cubic BaNbO3, at a pressure of 6 GPa
functional: vdW-DF3-opt2
volume: 13.4 Å³ per atom
lab value: BaNbO3 (Pm-3m) at ambient pressure: volume = 13.18 Å³/atom (diffraction)

Zr2GePTe2 (#115)
functional: rev-vdW-DF2
remark: doubtful: two programs disagree under rev-vdW-DF2
volume: 22.8 Å³ per atom

monoclinic zinc tungstate
functional: WC
volume: 11.0 Å³ per atom
lab value: volume = 11.03 Å³/atom (diffraction)

Si5GeSn4 (#160), under biaxial strain of -0.5% in the (10-10) plane
functional: PET-MAD-S 1.6 (machine-learned potential)
volume: 25.9 Å³ per atom

Y2CrTeO8 (#65)
functional: PET-OMat-S (machine-learned potential)
volume: 13.1 Å³ per atom

CeIrAl4Ga2 (#123), at a pressure of 1.5 GPa
functional: r²SCAN
volume: 18.0 Å³ per atom

Gd2CN2O2 (#164), under biaxial strain of -0.75% in the (0001) plane
functional: PBEsol
volume: 14.1 Å³ per atom

NbPdSi (#62), under biaxial strain of +1.2% in the (010) plane
functional: r²SCAN
volume: 15.2 Å³ per atom

IrCoZn6 (#25)
functional: r²SCAN
volume: 13.1 Å³ per atom

Pd7Ni2Sn2Sb (#164), at a pressure of 8 GPa
functional: PBEsol
volume: 14.6 Å³ per atom

V5CrRu4 (#123)
functional: r2SCAN+rVV10
volume: 13.0 Å³ per atom

TiCu5As (#123)
functional: PBEsol
volume: 13.7 Å³ per atom

CsNaLaRuO6 (#216)
functional: SCAN+rVV10
volume: 15.4 Å³ per atom

Cd4Be3S6Se (R3m)
functional: PBEsol
volume: 20.4 Å³ per atom

CdHg4Se2Te3 (#12)
functional: PET-MAD-S 1.6 (machine-learned potential)
volume: 26.6 Å³ per atom

AgAlTiSe4 (I-4)
functional: PBEsol
volume: 25.1 Å³ per atom

orthorhombic cesium lead tribromide (#62), under biaxial strain of -1% in the (010) plane
functional: PBEsol
volume: 36.3 Å³ per atom
lab value: unstrained CsPbBr3 (Pnma): volume = 39.83 Å³/atom (diffraction)

FeCo2Sn (#123), under biaxial strain of -0.8% in the (001) plane
functional: r²SCAN
volume: 13.3 Å³ per atom

Ru7Al (#225)
functional: PBEsol
volume: 13.4 Å³ per atom

Mn5Ga (#65), under biaxial strain of +1% in the (001) plane
functional: PBEsol
volume: 11.2 Å³ per atom

Zn2InAs2 (#139)
functional: PBEsol
volume: 20.4 Å³ per atom

Ir2Rh4Al3Ga3 (Pmmm), +1.6% uniaxial strain along [100]
functional: r²SCAN
volume: 13.5 Å³ per atom

ThZrTiO6 (#8), [100] axis strained uniaxially by +1.6%
functional: MACE-MPA-0 (machine-learned potential)
volume: 14.3 Å³ per atom

GaAl5P5As (P3m1)
functional: r²SCAN
volume: 20.8 Å³ per atom